Benchmark for Ba3Rh4Ge16 (I4/mmm)

Volume. Calculations give 20.8 Å³/atom with DFT (r2SCAN) and 20.55 Å³/atom with r2SCAN+rVV10. Measurements give 20.64 Å³/atom (293 K, diffraction).